{"compound": "CuAu-ordered Ga2AsSb", "space_group": "P-4m2", "method": "PBEsol", "remark": "doubtful", "modulus of rigidity (Hill average) [GPa]": 31.50, "E_Hill [GPa]": 80.49, "elastic tensor component C11 [GPa]": 102.8, "elastic tensor component C12 [GPa]": 34.37, "elastic tensor component C13 [GPa]": 43.69, "elastic tensor component C33 [GPa]": 93.66}
{"compound": "NiAg", "space_group": "R-3m, no. 166", "method": "EAM (force field)", "modulus of rigidity (Hill average) [GPa]": 37.02, "E_Hill [GPa]": 101.2, "isotropic Poisson ratio (VRH)": 0.367, "polycrystalline longitudinal sound velocity [km/s]": 4.309, "polycrystalline transverse sound velocity [km/s]": 1.974, "θ_D from elastic constants [K]": 271.2}
{"compound": "Y2GaAlP4", "space_group": "Cm, no. 8", "method": "PET-OMat-S (machine-learned potential)", "modulus of rigidity (Hill average) [GPa]": 11.40, "E_Hill [GPa]": 31.44, "isotropic Poisson ratio (VRH)": 0.379, "polycrystalline longitudinal sound velocity [km/s]": 4.268, "polycrystalline transverse sound velocity [km/s]": 1.887, "θ_D from elastic constants [K]": 214.5}
{"compound": "ZnCo2Se4", "space_group": "Fd-3m, no. 227", "method": "MACE-MPA-0 (machine-learned potential)", "modulus of rigidity (Hill average) [GPa]": 38.23, "E_Hill [GPa]": 100.1, "elastic tensor component C11 [GPa]": 128.8, "elastic tensor component C12 [GPa]": 66.33, "elastic tensor component C44 [GPa]": 43.77, "isotropic Poisson ratio (VRH)": 0.309}
{"compound": "Zn4SeO7", "space_group": "F-43m, no. 216", "method": "PET-MAD-S 1.6 (machine-learned potential)", "modulus of rigidity (Hill average) [GPa]": 30.99, "E_Hill [GPa]": 86.41, "elastic tensor component C11 [GPa]": 152.8, "elastic tensor component C12 [GPa]": 128.2, "elastic tensor component C44 [GPa]": 56.44, "isotropic Poisson ratio (VRH)": 0.394}
{"compound": "TiTaMo2", "space_group": "Fm-3m, no. 225", "method": "MACE-MPA-0 (machine-learned potential)", "modulus of rigidity (Hill average) [GPa]": 44.02, "E_Hill [GPa]": 122.1, "elastic tensor component C11 [GPa]": 308.5, "elastic tensor component C12 [GPa]": 115.3, "elastic tensor component C44 [GPa]": 24.37, "isotropic Poisson ratio (VRH)": 0.387}
{"compound": "Al4P2AsSb", "space_group": "Cm", "method": "GFN1-xTB (tight binding)", "modulus of rigidity (Hill average) [GPa]": 28.60, "E_Hill [GPa]": 75.55, "isotropic Poisson ratio (VRH)": 0.321, "empirically estimated Vickers hardness [GPa]": 4.319, "polycrystalline longitudinal sound velocity [km/s]": 5.618, "polycrystalline transverse sound velocity [km/s]": 2.887}
{"compound": "TaRuN2", "space_group": "P-3m1", "method": "PET-OMat-S (machine-learned potential)", "modulus of rigidity (Hill average) [GPa]": 98.66, "E_Hill [GPa]": 264.8, "elastic tensor component C11 [GPa]": 350.0, "elastic tensor component C12 [GPa]": 200.6, "elastic tensor component C13 [GPa]": 238.8, "elastic tensor component C33 [GPa]": 524.4}
{"compound": "TiRuO4", "space_group": "P21/c", "method": "MACE-MPA-0 (machine-learned potential)", "modulus of rigidity (Hill average) [GPa]": 97.76, "E_Hill [GPa]": 259.0}
{"compound": "SiGe", "space_group": "R-3m", "method": "PBE", "modulus of rigidity (Hill average) [GPa]": 55.04, "E_Hill [GPa]": 132.4, "elastic tensor component C11 [GPa]": 154.9, "elastic tensor component C12 [GPa]": 38.53, "elastic tensor component C13 [GPa]": 29.65}
{"compound": "InGaAlP3", "space_group": "P3m1", "method": "SevenNet-l3i5 (machine-learned potential)", "modulus of rigidity (Hill average) [GPa]": 35.95, "E_Hill [GPa]": 90.80, "elastic tensor component C11 [GPa]": 114.8, "elastic tensor component C12 [GPa]": 37.61, "elastic tensor component C13 [GPa]": 33.40, "elastic tensor component C33 [GPa]": 137.6}
{"compound": "wurtzite zinc telluride", "space_group": "P63mc, no. 186", "method": "PBEsol", "modulus of rigidity (Hill average) [GPa]": 23.77, "E_Hill [GPa]": 61.62, "elastic tensor component C11 [GPa]": 84.50, "elastic tensor component C12 [GPa]": 37.57, "elastic tensor component C13 [GPa]": 27.11, "lab value": "ZnTe (F-43m): shear modulus = 23.4 GPa; ZnTe (zincblende, F-43m): Young's modulus = 64 GPa (isotropic polycrystal average)"}